Calculated properties

Task: estimate the DFT (PBEsol) result for Mg2Pd5Ga3 intermetallic in R-3m (wavelength: 633, thickness: 10).
Answer: lowest principal plasma energy 6.48 eV and median-to-maximum ratio of the plasma frequencies along the three principal axes 1

Q: What does rev-vdW-DF2 give for GeF2 in P212121?
A: The atomic volume is 16 Å^3/atom.
In experiments on it, the volume is 16.73 Å³/atom (diffraction).

Q: What does r2SCAN+rVV10 give for As2TeS2 in P21/c?
A: The crystallographic density Dx is 4.38 g/cm³, the energy above the convex hull of competing phases is 10 meV atom⁻¹ and the atomisation energy per atom is 3.08 eV atom⁻¹.

Q: What does r2SCAN+rVV10 with independent particles and HSE06's gap, at 589 nm give for CuP4S3I in P-1?
A: The Δn at 589 nm (for hν < direct Eg) is 0.254 and the index of refraction at λ = 589 nm (if hν is below the direct bandgap) is 2.64.

Q: What does r2SCAN+rVV10 give for SiCH2Br2 in Ama2?
A: The computed band gap is 4.6 eV.

Q: What does PBEsol, on the structure from rev-vdW-DF2 give for TlCa2SbTe4 in Cmmm?
A: The PBEsol high-frequency dielectric constant is 19.57.

Q: What does DFT (r2SCAN) give for Sc2Rh5GaB2 (scandium rhodium gallium boride) in P4/mbm?
A: The crystallographic density Dx is 8.81 g/cm³, the energy above the convex hull of competing phases is -106 meV atom⁻¹, the atomisation energy per atom is 6.01 eV atom⁻¹ and the N(EF) is 0.25 per eV per atom.

Task: estimate the r2SCAN+rVV10 result for Li2YBi2 in P-3m1.
Answer: formation energy -0.7 eV atom⁻¹

Q: What does r2SCAN+rVV10 give for Na3PbSb3Te7 in R3?
A: The DOS effective mass of electrons mde is 1.77 m0, the electron effective mass in the lightest direction is 0.18 m0, the largest principal value of the conduction-band effective mass tensor is 0.30 m0, the energy separation to the next conduction band at the CBM is 0.26 eV, the hole DOS mass is 0.92 m0 and the minimum eigenvalue of the hole effective-mass tensor is 0.35 m0.

Q: What does PBEsol, quasi-harmonic to first order give for Th2IrGe2 (thorium iridium germanide) in C2/m?
A: The direction-averaged linear CTE at room temperature from PBEsol is 8.3 ×10⁻⁶ K⁻¹, the linear thermal expansivity α averaged from 300 K to 1000 K using the PBEsol functional is 8.1 ×10⁻⁶ K⁻¹ and the mode-averaged Grüneisen parameter at room temperature calculated with the PBEsol functional is 1.53.

Task: estimate the PBEsol with the coupling to phonons result for Hf3TiC3N in Pm-3m.
Answer: electronic heat capacity coefficient γel 5.06 mJ/(mol K²)

Task: estimate the DFT (r2SCAN) result for LiScSn2 in P4/mmm.
Answer: electrical resistivity due to phonon scattering at room temperature in the direction of highest conductivity, calculated with r²SCAN 20.49 μΩ·cm, ratio of the largest to the smallest principal resistivity calculated with r2SCAN 1.4, electrical resistivity due to phonon scattering at 77 K, calculated with Ziman's formula and the r2SCAN functional 4.07 μΩ·cm, temperature coefficient of resistivity (TCR) due to electron-phonon scattering at room temperature, calculated with r2SCAN 0.354 % per K, r2SCAN Drude scattering time τ at room temperature 8.8 fs and unscreened plasma frequency ωp from the r²SCAN functional 4.95 eV

Q: What does hybrid DFT (HSE06) give for NaCaHF2 in R-3m?
A: The computed Eg (direct) is 5.56 eV.

Q: What does DFT (r2SCAN) give for LaCoGeH in P4/nmm?
A: The computed band gap is 0.0 eV.

Q: What does r2SCAN+rVV10 give for K4PdAuH8 (potassium palladium gold hydride) in C2/m?
A: The magnetic moment per atom is 0.0 μ_B/atom.

Task: estimate the r2SCAN+D4 result for MoO3·H2O in Cc.
Answer: formation energy -1.7 eV atom⁻¹
As measured, H2MoO4 (phase not stated) has a formation enthalpy of -250 kcal/mol (298 K).